Calculations on silicon nitride imide in Cmc21 with DFT-HSE06 yield a formation enthalpy of -1.02 eV per atom.
Calculations on F4FeMnO in C2/c with r2SCAN+U yield a calculated bandgap energy of 1.21 eV.
With DFT-r2SCAN, we obtain for IrSr in P63/mmc a ρ_calc of 8.46 g/cc, an energy above the convex hull of competing phases of -69 meV per atom, a cohesive energy of 4.82 eV per atom and a total density of states (TDOS) at E_F of 0.26 per eV per atom.
Calculations on BNaO4Th in P-6m2 with DFT-r2SCAN yield a magnetic moment per atom of 0.00 μB per atom.
Calculations on lead diselenide in I4/mcm with r2SCAN+rVV10 yield a formation enthalpy of -0.42 eV per atom.
With DFT-r2SCAN, we obtain for GdLiO2 in R-3m a cell volume per atom of 12.7 Å^3/atom.
Calculations on BaCo2P4 in I4/mmm with DFT-r2SCAN yield a ρ_calc of 5.22 g/cc, an energy above the convex hull of competing phases of 69 meV per atom, a cohesive energy of 4.26 eV per atom and a total density of states (TDOS) at E_F of 0.47 per eV per atom.
With r2SCAN+rVV10, we obtain for nickel monosilicide in Pmmn a magnetic moment per atom of 0.00 μB per atom.
Calculations on Mg3BiN in Pm-3m with DFT-r2SCAN yield a bulk modulus B of 81 GPa.
With DFT-PBE, we obtain for Tl2TeCl6 in Fm-3m a cell volume per atom of 31.2 Å^3/atom. In experiments on Tl2TeCl6 (Fm-3m), the volume is 28.68 Å³/atom (diffraction).
Calculations on NNb2S2 in P63/mmc with r2SCAN+rVV10 yield a calculated bandgap energy of 0.00 eV.
With DFT-r2SCAN, we obtain for Ir6Mn6W in I4/mmm a formation enthalpy of -0.42 eV per atom.
Calculations on Cl4HN in P-1 with r2SCAN+rVV10 yield a ρ_calc of 2.02 g/cc, an energy above the convex hull of competing phases of 316 meV per atom and a cohesive energy of 2.07 eV per atom.
With a test of r2SCAN+U's magnetic order (no splitting calculated), we obtain for TiOF in Pmn21 a HSE06 mean altermagnetic band splitting of 0.000 eV.
With r2SCAN+U, we obtain for F6MoRb2 in P-3m1 a cell volume per atom of 16.6 Å^3/atom.
With r2SCAN+rVV10, we obtain for F7InTe in P-1 a cell volume per atom of 15.6 Å^3/atom.